Calculated properties

Calculations on Ti2Te (I4/mmm, No. 139) with r²SCAN yield a resistivity ρ at 300 K of 21.0 μΩ-cm.
With SevenNet-l3i5 (machine-learned potential), we obtain for VIr3 (Pm-3m) (-1.5% uniaxial strain along [001]) a mean atomic volume of 14.1 Å³ per atom. As measured, unstrained VIr3 (Pm-3m) has a volume of 13.85 Å³/atom (diffraction).